Formula	Space group	Case	Functional	Estimated Stokes shift of the Ce³⁺ emission [eV]	Estimated PL linewidth of each Ce(III) doublet component at T = 300 K [meV]
monoclinic Gd4Lu2Al9SiO23N	C2	-	an estimate of Ce³⁺'s light (r2SCAN+U ΔSCF and a learned potential's force constants)	0.36	265
LaMgAlSiN4	P31	-	an estimate of Ce³⁺'s light (r2SCAN+U ΔSCF and a learned potential's force constants)	0.24	214
tetragonal NaGdSi2N4	I-4	-	an estimate of Ce³⁺'s light (r2SCAN+U ΔSCF and a learned potential's force constants)	0.13	148
Y2AlSiO5N	C2	-	an estimate of Ce³⁺'s light (r2SCAN+U ΔSCF and a learned potential's force constants)	0.30	227
tetragonal Sr2AlPN4	I-4	-	an estimate of Ce³⁺'s light (r2SCAN+U ΔSCF and a learned potential's force constants)	0.18	168
LaGdCl6	R3	-	an estimate of Ce³⁺'s light (r2SCAN+U ΔSCF and a learned potential's force constants)	0.13	143
cubic Sr3Lu2Si3O12	Ia-3d	site: Sr	an estimate of Ce³⁺'s light (r2SCAN+U ΔSCF and a learned potential's force constants)	0.29	229
cubic Sr3MgHfSi3O12	Ia-3	-	an estimate of Ce³⁺'s light (PBEsol ΔSCF and a learned potential's force constants)	0.26	218
vaterite CaCO3	C2/c	-	an estimate of Ce³⁺'s light (PBEsol ΔSCF and a learned potential's force constants)	0.22	193
olivine-type Ca2SiSe4	-	-	an estimate of Ce³⁺'s light (r2SCAN+U ΔSCF and a learned potential's force constants)	0.32	218
monoclinic Li8Ba3Sr3Si4N12	P2	site: Sr1	an estimate of Ce³⁺'s light (r2SCAN+U ΔSCF and a learned potential's force constants)	0.27	215
monoclinic LiSrCaMg2ScN4	P21/m	-	an estimate of Ce³⁺'s light (r2SCAN+U ΔSCF and a learned potential's force constants)	0.23	198